First-principles data

[GFN1-xTB (tight binding)] Si4CGe3 in Amm2: cell volume per atom = 19.7 Å^3/atom
[PET-OMAD-S (machine-learned potential)] La2RuAlO6 in P4/mmm, no. 123: cell volume per atom = 11.6 Å^3/atom
[PBEsol] TaNbAl6 in P4/mmm, no. 123: cell volume per atom = 15.6 Å^3/atom
[PBEsol] V4InC3 in P63/mmc, no. 194: cell volume per atom = 10.8 Å^3/atom
[rVV10] CuH4CoO4 in P-1, +1.6% uniaxial strain along [100]: cell volume per atom = 8.3 Å^3/atom
[LDA] Sb4SeS in P3m1, no. 156: cell volume per atom = 26.2 Å^3/atom
[LDA] Se2S in C2, no. 5, -2% equibiaxial strain in (001): cell volume per atom = 21.3 Å^3/atom
[MACE-MPA-0 (machine-learned potential)] K3Bi (tripotassium bismuthide) in Fm-3m, no. 225, at 2 gigapascals: cell volume per atom = 35.7 Å^3/atom; vs expt.: K3Bi (P63/mmc) at ambient pressure: volume = 45.17 Å³/atom (diffraction)
[PBEsol] Pb3SnHf2O9 in P4/mmm, no. 123: cell volume per atom = 13.8 Å^3/atom
[LDA] In6P5As in C222, no. 21: cell volume per atom = 25.3 Å^3/atom
[PBEsol] Ag3AuCu2Sn2 in Amm2, no. 38, at 20 gigapascals: cell volume per atom = 14.9 Å^3/atom
[PBE] SrHfRu2Ge2 in Pmn21, no. 31, +2% uniaxial deformation along [010]: cell volume per atom = 19.7 Å^3/atom
[PBE] Nb in Im-3m: cell volume per atom = 18.1 Å^3/atom; vs expt.: volume = 18.07 Å³/atom (diffraction)
[PBEsol] fcc lanthanum metal: cell volume per atom = 34.1 Å^3/atom; vs expt.: volume = 37.03 Å³/atom (diffraction)
[PBE] rutile tin(IV) oxide: cell volume per atom = 12.6 Å^3/atom; vs expt.: volume = 11.92 Å³/atom (diffraction)
[PBE] AuLi3 in P4/mmm, no. 123: cell volume per atom = 19.7 Å^3/atom; vs expt.: AuLi3 (Fm-3m): volume = 15.64 Å³/atom (diffraction)
[PBEsol] MnAu2 in I4/mmm, no. 139: cell volume per atom = 16.0 Å^3/atom
[PET-OMat-S (machine-learned potential)] Ti5Nb2N7 in C2/m, no. 12, C2/m atomic arrangement with 38% mixed pairs: cell volume per atom = 10.0 Å^3/atom
[LDA] Ag2Nb3S6Te in Amm2, no. 38: cell volume per atom = 18.6 Å^3/atom
[PBEsol] ZrTiSiGe in Pm, -1.6% uniaxial strain along [010]: cell volume per atom = 16.4 Å^3/atom
[PBEsol] C15 HfV2 in Fd-3m, -1% biaxial strain in the (001) plane: cell volume per atom = 15.7 Å^3/atom; vs expt.: unstrained HfV2 (Fd-3m): volume = 16.97 Å³/atom (diffraction)
[r2SCAN] Ba2TiSnO6 in P4/mmm, no. 123, -0.8% equibiaxial strain in (100): cell volume per atom = 13.3 Å^3/atom
[PBEsol] InGaN2 in Cm: cell volume per atom = 13.3 Å^3/atom
[PET-OMAD-S (machine-learned potential)] SnZnTe2 in R-3m, no. 166, at 3 gigapascals: cell volume per atom = 25.0 Å^3/atom
[SevenNet-0 (machine-learned potential)] BaPbRu2O6 in Imm2, no. 44: cell volume per atom = 13.1 Å^3/atom
[PET-OMat-S (machine-learned potential)] HfTaNbZrO8 in Cmm2, no. 35, +1% uniaxial deformation along [100]: cell volume per atom = 12.7 Å^3/atom
[PET-MAD-S 1.6 (machine-learned potential)] ScTaO4 (scandium orthotantalate) in P21, no. 4, +0.5% uniaxial deformation along [100]: cell volume per atom = 10.9 Å^3/atom
[PBEsol] Mo2Pt3Pd in Pmm2, no. 25, -1% equibiaxial strain in (001): cell volume per atom = 14.6 Å^3/atom
[PBEsol] ZrGeO4 (zirconium orthogermanate) in I-4m2, no. 119: cell volume per atom = 12.7 Å^3/atom; vs expt.: ZrGeO4 (I41/a): volume = 10.41 Å³/atom (diffraction)
[rev-vdW-DF2] HfSSe in P3m1, no. 156, -0.5% equibiaxial strain in (0001): cell volume per atom = 23.0 Å^3/atom
[PBEsol] TaVP2 in C2, no. 5: cell volume per atom = 14.4 Å^3/atom
[rigid-ion Morse (force field)] SnSi3O8 in C2, no. 5: cell volume per atom = 14.8 Å^3/atom